Calculated properties

formula & space group & system & theory & remark & theoretical band gap [eV] & experiment \\
\hline
rhombohedral Y4Ag2ZnAl & R-3m & (10-10)-oriented surface, 7.3 Å film & HISS & - & 0.00 & - \\
scheelite-type LuVO4 & I41/a & (101) surface, 9.0 Å film & HISS & - & 5.45 & bulk LuVO4 (I41/amd): band gap 3.76 eV (optical absorption) \\
tetragonal AlSb (aluminum antimonide) & P42/mnm & (100)-oriented surface, 18.7 Å film & HISS+SOC & - & 0.86 & bulk AlSb (phase not stated): band gap 1.6 eV (indirect, approximate absorption edge, optical absorption) \\
V2W5 & - & (001) film, about 14 Å thick ({310} on the underlying cubic axes), with Cr for the outermost W & DFT-PBEsol & - & 0.00 & - \\
Ti3MoCo2 & P4/mmm & (101) surface, 11.4 Å film & DFT (r2SCAN) & - & 0.00 & - \\
NaFeGe2O6 pyroxene & - & - & r²SCAN+rVV10 & not the ground state & 1.83 & - \\
Cu4AlGa2BS8 & C2 & - & hybrid DFT (HSE06) & - & 2.77 & - \\
monoclinic Ga3TeSeS & Cm & - & HISS+SOC & - & 2.03 & - \\
BaN6 & P21/m & (010) surface, 4.3 Å film & DFT-PBEsol & - & 3.47 & - \\
rhombohedral Nb2CSb & R-3m & (11-20)-oriented surface, 11.4 Å film & HSE12s & - & 0.00 & - \\
Ba2CaLaTe4 & P2/m & - & hybrid DFT (HSE06) & - & 0.00 & - \\
tetragonal Fe4CoPt3 & I4/mmm & - & DFT (r2SCAN) & - & 0.00 & - \\
orthorhombic Pt5Ag & Cmmm & (100)-oriented surface, 7.9 Å film & DFT (r2SCAN) & - & 0.00 & - \\
trigonal Ba3FeTaNbO9 & P3m1 & - & PBEsol+DMFT & doubtful: differences from other cells or methods may come from unequal k-meshes, smearings or other settings & 1.39 & - \\
LaScPd2Ga2 & - & (10-10)-oriented slab, about 12 Å thick, with In for the outermost Ga & hybrid DFT (HSE06) & - & 0.00 & - \\
rutile-type zirconium oxide & - & - & GW (G0W0 from r²SCAN) & - & 5.34 & ZrO2 (phase not stated): band gap 5.8 eV \\